Calculated properties

Experimentally, Se (P3121) has a C33 of 83.6 GPa (at room temperature, on a single crystal), a C44 of 14.9 GPa (hexagonal, single crystal, 300 K), a Poisson's ratio of 0.27 (trigonal, isotropic value calculated from elastic data), a longitudinal speed of sound of 3350 m/s, or 3.35 km/s (293 K) and a Debye temperature of 152.5 K (trigonal, single crystal, calorimetric). Experimentally, Se (amorphous) has a transverse speed of sound of 0.96 km/s (290 K). Se in P3₁21 was studied in LDA, where its elastic constant C33 equals 119.2 GPa, its elastic constant C44 equals 48.31 GPa, its Poisson's ratio (Voigt–Reuss–Hill average) equals 0.234, its polycrystalline longitudinal elastic wave velocity vl equals 3.583 km s⁻¹, its S-wave velocity of the polycrystalline material equals 2.112 km s⁻¹ and its Debye characteristic temperature from elastic data equals 245.4 K.

Within PBEsol, Cu₂GaScO₄ in P-3m1 (at the lattice parameters of Cu₂GaAlO₄) is found to have an elastic constant C33 of 639.6 GPa and an elastic constant C44 of 4.09 GPa.

Within r2SCAN+rVV10, PbCdI₄ in P3m1 is found to have an elastic constant C33 of 21.68 GPa, an elastic constant C44 of 5.86 GPa and a Poisson's ratio (Voigt–Reuss–Hill average) of 0.298.

Within LDA, AsScSeTe₂ in R3m is found to have an elastic constant C33 of 75.38 GPa, an elastic constant C44 of 40.57 GPa and a Poisson's ratio (Voigt–Reuss–Hill average) of 0.230.

Pb3S2Se in P-3m1 was studied in optB88-vdW, where its elastic constant C33 equals 79.94 GPa, its elastic constant C44 equals 46.95 GPa, its Poisson's ratio (Voigt–Reuss–Hill average) equals 0.267, its polycrystalline longitudinal elastic wave velocity vl equals 3.550 km s⁻¹, its S-wave velocity of the polycrystalline material equals 2.002 km s⁻¹ and its Debye characteristic temperature from elastic data equals 219.1 K.

When WO3 (phase not stated) is measured, the Debye temperature is 380 K (1 to 55 K, calorimetric, heat capacity). hexagonal WO₃ in P6/mmm was studied in PBE, where its elastic constant C33 equals 586.4 GPa, its elastic constant C44 equals 57.51 GPa, its Poisson's ratio (Voigt–Reuss–Hill average) equals 0.241, its polycrystalline longitudinal elastic wave velocity vl equals 7.266 km s⁻¹, its S-wave velocity of the polycrystalline material equals 4.247 km s⁻¹ and its Debye characteristic temperature from elastic data equals 564.7 K.

Ca₂ZrTiO₆ in P4/mmm was studied in PBEsol, where its elastic constant C33 equals 352.6 GPa and its elastic constant C44 equals 75.91 GPa.

MgSnSe2 in P4/mmm was studied in r2SCAN+rVV10, where its elastic constant C33 equals 139.6 GPa, its elastic constant C44 equals 24.24 GPa, its Poisson's ratio (Voigt–Reuss–Hill average) equals 0.258, its polycrystalline longitudinal elastic wave velocity vl equals 4.534 km s⁻¹, its S-wave velocity of the polycrystalline material equals 2.589 km s⁻¹ and its Debye characteristic temperature from elastic data equals 297.3 K.